Calculated properties

We ran HSE06 hybrid DFT on aluminium niobate (F-43m, No. 216) (at a pressure of 6 GPa) and found that its calculated minimum direct band gap is 6.652 eV.
We ran SevenNet-l3i5 (machine-learned potential) on CrB-type YGe (remark: without LO-TO splitting) and found that its highest phonon wavenumber at q = 0 (without LO–TO splitting) is 196 cm-1.
We ran DD-r²SCANH on Ge4 Pd1 Pt3 Ti4 (P-43m, No. 215) and found that its calculated E_g is 1.32 eV.
We ran r²SCAN+D3(BJ)-ATM on bronze-phase titania and found that its average high-frequency dielectric constant is 5.533 and its n_∞ (orientational average) is 2.352. In the lab, TiO2 (P42/mnm) shows an electronic permittivity of 6.34 (average over crystal directions). In the lab, TiO2 (phase not stated) shows a refractive index of 2.71 (polymorph).